DFT results

When AgSn₃ (P3̄m1) is calculated with AM05 (remark: without LO-TO splitting), the maximum zone-center phonon frequency (no LO-TO splitting) is 134 cm-1.

We ran DFT-PBEsol on wurtzite MgS (P6₃mc) (remark: without LO-TO splitting) and found that its maximum zone-center phonon frequency (no LO-TO splitting) is 339 cm-1. Measurements on MgS (Fm-3m) find a highest zone-centre phonon of 240 cm⁻¹ (infrared spectroscopy).

When Ti2NbCN2 (I4/mmm) is calculated with DFT-PBEsol (remark: without LO-TO splitting), the maximum zone-center phonon frequency (no LO-TO splitting) is 658 cm-1.

We ran GFN1-xTB (tight binding) on zinc-blende InP (F-43m) (remark: without LO-TO splitting) and found that its maximum zone-center phonon frequency (no LO-TO splitting) is 333 cm-1. In experiments on it, the highest zone-centre phonon is 305 cm⁻¹ (zinc blende, single crystal, 300 K, Raman scattering).

When Lu2Si2O7 (C2/m) is calculated with DFT-PBEsol (remark: without LO-TO splitting), the maximum zone-center phonon frequency (no LO-TO splitting) is 1088 cm-1.

We ran GFN1-xTB (tight binding) on β-Sn (I4₁/amd) (biaxial ε_∥ = +4.5%, (001) plane) (remark: without LO-TO splitting) and found that its maximum zone-center phonon frequency (no LO-TO splitting) is 173 cm-1. As measured, unstrained Sn (beta-Sn, body-centred tetragonal, I41/amd) has a highest zone-centre phonon of 125.1 cm⁻¹ (300 K, Raman scattering).

When B2 MgAg (Pm3̄m) (at 10 GPa) is calculated with DFT (LDA) (remark: without LO-TO splitting), the maximum zone-center phonon frequency (no LO-TO splitting) is 259 cm-1.

When zinc-blende SiGe (F-43m) (-1.6% biaxial strain in the (001) plane) is calculated with GFN1-xTB (tight binding) (remark: without LO-TO splitting), the maximum zone-center phonon frequency (no LO-TO splitting) is 344 cm-1. Experimentally, Si0.5Ge0.5 (diamond-type random alloy, Fd-3m) has a highest zone-centre phonon of 490 cm⁻¹ (film, 300 K, Raman scattering).

When ZnO (F4̄3m) (at 3 GPa) is calculated with PET-OMAD-S (machine-learned potential) (remark: without LO-TO splitting), the maximum zone-center phonon frequency (no LO-TO splitting) is 396 cm-1. Experimentally, ZnO (P63mc) has a highest zone-centre phonon of 552 cm⁻¹ (the silent B1 mode, at 10 K, by inelastic neutron scattering, on a single crystal).

When LiPdAl₂ (Fm3̄m) is calculated with DFT-PBEsol (remark: without LO-TO splitting), the maximum zone-center phonon frequency (no LO-TO splitting) is 434 cm-1.

When PdS (P42/mmc) is calculated with PET-OMAD-S (machine-learned potential) (remark: without LO-TO splitting), the maximum zone-center phonon frequency (no LO-TO splitting) is 412 cm-1. When PdS (tetragonal PdS, P42/m) is measured, the highest zone-centre phonon is 400.1 cm⁻¹ (ceramic, 10 K, Raman scattering).

We ran DFT-PBEsol on MoSi₂C₃ (P3m1) (remark: without LO-TO splitting) and found that its maximum zone-center phonon frequency (no LO-TO splitting) is 790 cm-1.

When rock-salt NaCl (Fm-3m) (+1.5% biaxial strain in the (001) plane, other dimensions held) is calculated with DFT-PBEsol (remark: doubtful; without LO-TO splitting), the maximum zone-center phonon frequency (no LO-TO splitting) is 173 cm-1. Experiment gives NaCl (Fm-3m) a highest zone-centre phonon of 164 cm⁻¹ (film, far-infrared transmission).

When δ′-NbN (P6₃/mmc) (biaxial ε_∥ = +1%, (0001) plane) is calculated with DFT-PBEsol (remark: without LO-TO splitting), the maximum zone-center phonon frequency (no LO-TO splitting) is 652 cm-1.

When ordered Ti₀.₅Hf₀.₅C (P4/mmm) is calculated with PET-OMAD-S (machine-learned potential) (remark: without LO-TO splitting), the maximum zone-center phonon frequency (no LO-TO splitting) is 646 cm-1.

When NbMoCSi (P3m1) is calculated with DFT-PBEsol (remark: without LO-TO splitting), the maximum zone-center phonon frequency (no LO-TO splitting) is 636 cm-1.